Calculated properties

Ca3SnSe4 [P4/mmm]
functional: r2SCAN+rVV10
atomic volume: 26.2 Å³ per atom

SrIr2Al3 [Cmcm]
functional: r2SCAN
atomic volume: 19.0 Å³ per atom

CoIr3 [I4/mmm]
functional: PBEsol
atomic volume: 13.2 Å³ per atom

alpha-MnS [Fm-3m]
functional: r2SCAN
atomic volume: 17.2 Å³ per atom
experiment: volume 17.82 Å³/atom (diffraction)

CsCl-type SmCd [Pm-3m]
functional: r2SCAN
atomic volume: 27.3 Å³ per atom
experiment: volume 26.81 Å³/atom (diffraction)

ScAuSi [P-6m2]
functional: r2SCAN
atomic volume: 17.7 Å³ per atom
experiment: volume 17.42 Å³/atom (diffraction)

CsCl-type RuSi
functional: r2SCAN
atomic volume: 12.4 Å³ per atom

CaZnSi2O6 clinopyroxene
functional: r2SCAN
atomic volume: 11.1 Å³ per atom
experiment: volume 11.18 Å³/atom (diffraction)

PtSi3P2 [P1]
functional: HSE06
atomic volume: 17.0 Å³ per atom

FeTa2S6 [P1]
functional: r2SCAN+U
atomic volume: 21.2 Å³ per atom

MgVO3 [Cmcm]
functional: r2SCAN
atomic volume: 13.8 Å³ per atom
experiment: MgVO3 (Cmmm): volume 13.88 Å³/atom (diffraction)

Be2PN3 [Cmc21]
functional: r2SCAN+rVV10
atomic volume: 7.8 Å³ per atom

Pr2NiCoO6 [P21/c]
functional: r2SCAN+U
atomic volume: 11.3 Å³ per atom

Mg2ZnS3 [Cmc21]
functional: r2SCAN+rVV10
atomic volume: 21.4 Å³ per atom

Li2Mn3TiO8 [C2/m]
functional: r2SCAN+U
atomic volume: 10.3 Å³ per atom

LaAg2Si2 [I4/mmm]
functional: PBEsol
atomic volume: 19.1 Å³ per atom
experiment: volume 19.63 Å³/atom (diffraction)

RbTe4 [Pbcm]
functional: r2SCAN+rVV10
atomic volume: 40.4 Å³ per atom

Na8As2Te [R-3m]
functional: r2SCAN
atomic volume: 26.7 Å³ per atom

Cu13Ga2 [C2/m]
functional: r2SCAN
atomic volume: 11.8 Å³ per atom

NiGeO3 [R-3]
functional: r2SCAN+U
atomic volume: 9.6 Å³ per atom

cubic TiO
functional: r2SCAN
atomic volume: 9.9 Å³ per atom
experiment: volume 9.11 Å³/atom (diffraction)

ZrWO4 [P2/c]
functional: r2SCAN
atomic volume: 12.1 Å³ per atom

CuRhTe4 [P21/c]
functional: r2SCAN0
atomic volume: 23.4 Å³ per atom

Na3Au3Bi2 [R-3m]
functional: r2SCAN+rVV10
atomic volume: 25.1 Å³ per atom

SrLa2Y2O7 [P42/mnm]
functional: HSE06
atomic volume: 16.0 Å³ per atom

Ba2LaFe3O9 [P-3m1]
functional: r2SCAN
atomic volume: 12.1 Å³ per atom

NiPdSi [P-62m]
functional: r2SCAN
atomic volume: 12.4 Å³ per atom

Pu3Al [Pm-3m]
functional: r2SCAN
atomic volume: 25.1 Å³ per atom

CrVMoO7 [P-1]
functional: HSE06
atomic volume: 14.0 Å³ per atom
experiment: volume 13.91 Å³/atom (153 K, diffraction)

half-Heusler NbRuSb
functional: r2SCAN
atomic volume: 19.5 Å³ per atom

CsDyO2 [P63/mmc]
functional: r2SCAN+rVV10
atomic volume: 18.2 Å³ per atom

CsTaB2O6 [Pmn21]
functional: HSE06
atomic volume: 14.7 Å³ per atom
experiment: volume 14.41 Å³/atom (diffraction)